DFT results

At the revTPSS level, TaNbN2 (P-6m2) shows a mean atomic volume of 11 A^3/atom. At the DFT (PBE) level, PbSi4C5 (R3m) (under uniaxial strain of +1% in the [0001] direction) shows a mean atomic volume of 12 A^3/atom. At the MACE-MPA-0+D3(BJ) (machine-learned potential) level, sodium niobium oxide (R3m) (under uniaxial strain of -0.8% in the [0001] direction) shows a mean atomic volume of 13 A^3/atom. Experiment gives unstrained NaNbO3 (Pbcm) a volume of 11.88 Å³/atom (diffraction). According to SevenNet-l3i5 (machine-learned potential), Ti2NbN3 (Immm) (biaxial ε∥ = +0.75%, (001) plane) has a mean atomic volume of 10 A^3/atom.